Task: estimate the r²SCAN+rVV10 result for Y2AlInI8 in P-1.
Answer: lattice constant a 8.101 angstrom, unit-cell parameter b 8.391 angstrom, lattice parameter c 8.840 angstrom, volumetric mass density 4.464 g/cm3 and mean nearest-neighbour (NN) spacing 3.056 angstrom

Q: What does r2SCAN give for V3Ni2 in I4/mmm ([001] axis strained uniaxially by +1%)?
A: The lattice constant a is 2.494 angstrom, the lattice parameter c is 19.26 angstrom, the volumetric mass density is 7.493 g/cm3, the mean nearest-neighbour (NN) spacing is 2.494 angstrom, the d_min(Ni–first shell) is 2.494 angstrom and the longest Ni–neighbour distance in the first coordination sphere is 2.593 angstrom.

Q: What does r²SCAN+rVV10 give for AlBN2 in Cm (+1% biaxial strain in the (100) plane)?
A: The lattice constant a is 5.622 angstrom, the unit-cell parameter b is 2.737 angstrom, the lattice parameter c is 4.861 angstrom, the volumetric mass density is 3.022 g/cm3, the mean nearest-neighbour (NN) spacing is 1.592 angstrom and the d_min(B–first shell) is 1.500 angstrom.

Task: estimate the r2SCAN result for MgRh2PtB in P4/mmm.
Answer: lattice constant a 4.094 angstrom, lattice parameter c 4.109 angstrom, volumetric mass density 10.52 g/cm3 and mean nearest-neighbour (NN) spacing 2.218 angstrom

Q: What does r2SCAN give for pyrochlore Lu2Ti2O7 in Fd-3m?
A: The lattice constant a is 9.999 angstrom, the volumetric mass density is 7.410 g/cm3, the mean nearest-neighbour (NN) spacing is 2.008 angstrom, the d_min(Ti–first shell) is 1.949 angstrom and the longest Ti–neighbour distance in the first coordination sphere is 1.949 angstrom.
Measurements on it find a = 10.019 Å (cubic pyrochlore) and a density of 7290 kg/m³.

Task: estimate the r2SCAN result for MgRh5 in R32.
Answer: lattice constant a 4.727 angstrom, lattice parameter c 13.05 angstrom, volumetric mass density 10.63 g/cm3, mean nearest-neighbour (NN) spacing 2.652 angstrom, d_min(Mg–first shell) 2.688 angstrom and longest Mg–neighbour distance in the first coordination sphere 2.729 angstrom

Q: What does r2SCAN give for Si3CSn2 in Imm2 (+0.75% biaxial strain in the (100) plane)?
A: The lattice constant a is 3.783 angstrom, the unit-cell parameter b is 3.943 angstrom, the lattice parameter c is 16.77 angstrom, the volumetric mass density is 4.430 g/cm3, the mean nearest-neighbour (NN) spacing is 2.322 angstrom and the d_min(C–first shell) is 2.105 angstrom.

Task: estimate the r2SCAN result for ordered In0.25Ga0.75As0.25Sb0.75 in R3m (-3% equibiaxial strain in (0001)).
Answer: lattice constant a 4.203 angstrom, lattice parameter c 43.25 angstrom, volumetric mass density 5.753 g/cm3, mean nearest-neighbour (NN) spacing 2.577 angstrom, d_min(As–first shell) 2.456 angstrom and longest As–neighbour distance in the first coordination sphere 2.538 angstrom

Task: estimate the HSE06 result for ZnGaAlS2O2 in C2.
Answer: lattice constant a 6.767 angstrom, unit-cell parameter b 9.302 angstrom, lattice parameter c 4.891 angstrom, volumetric mass density 3.689 g/cm3, mean nearest-neighbour (NN) spacing 1.962 angstrom and angle between the a and c axes of the conventional cell 131.0 deg

Q: What does r2SCAN give for ordered AlP0.5As0.25Sb0.25 in R3m (pressure: 4 GPa)?
A: The lattice constant a is 3.960 angstrom, the lattice parameter c is 39.00 angstrom, the volumetric mass density is 3.447 g/cm3, the mean nearest-neighbour (NN) spacing is 2.389 angstrom, the d_min(Sb–first shell) is 2.533 angstrom and the longest Sb–neighbour distance in the first coordination sphere is 2.609 angstrom.

Task: estimate the r2SCAN result for WRuNi2 in I-4m2.
Answer: lattice constant a 3.700 angstrom, lattice parameter c 7.340 angstrom, volumetric mass density 13.30 g/cm3, mean nearest-neighbour (NN) spacing 2.606 angstrom and closest interatomic contact involving tungsten 2.606 angstrom

Q: What does r²SCAN+D3(BJ) give for Te2Se in R3m?
A: The lattice constant a is 4.063 angstrom, the lattice parameter c is 19.40 angstrom, the volumetric mass density is 6.001 g/cm3, the mean nearest-neighbour (NN) spacing is 2.895 angstrom, the d_min(Te–first shell) is 2.841 angstrom and the longest Te–neighbour distance in the first coordination sphere is 3.002 angstrom.

Q: What does r2SCAN give for Ga4BP4Sb in R3m (pressure: 12 GPa)?
A: The lattice constant a is 3.664 angstrom, the lattice parameter c is 46.14 angstrom, the volumetric mass density is 4.971 g/cm3, the mean nearest-neighbour (NN) spacing is 2.234 angstrom, the d_min(Ga–first shell) is 2.233 angstrom and the longest Ga–neighbour distance in the first coordination sphere is 2.448 angstrom.

Q: What does r2SCAN give for barium zinc oxysulfide in Cmcm?
A: The lattice constant a is 3.948 angstrom, the unit-cell parameter b is 12.91 angstrom, the lattice parameter c is 6.129 angstrom, the volumetric mass density is 5.329 g/cm3 and the mean nearest-neighbour (NN) spacing is 2.286 angstrom.
In the lab, it shows a = 3.962, b = 12.854, c = 6.117 Å (240 K, diffraction, on the paper's own axes).

Task: estimate the HSE06 result for Sr3Al2As3P in C2 (+2.4% uniaxial strain along [100]).
Answer: lattice constant a 13.82 angstrom, unit-cell parameter b 10.37 angstrom, lattice parameter c 6.724 angstrom, volumetric mass density 3.948 g/cm3, mean nearest-neighbour (NN) spacing 2.650 angstrom and d_min(As–first shell) 2.468 angstrom

Q: What does r2SCAN give for tetragonal barium peroxide in I4/mmm ([001] axis strained uniaxially by +0.75%)?
A: The lattice constant a is 3.805 angstrom, the volumetric mass density is 5.620 g/cm3, the mean nearest-neighbour (NN) spacing is 1.893 angstrom, the longest Ba–neighbour distance in the first coordination sphere is 2.791 angstrom and the average strain perpendicular to the loading direction is -0.130 %.
As measured, unstrained BaO2 (C11, tetragonal, I4/mmm) has a = 3.816, c = 6.851 Å. As measured, unstrained BaO2 (tetragonal, I4/mmm) has a density of 5.43 g/cm³.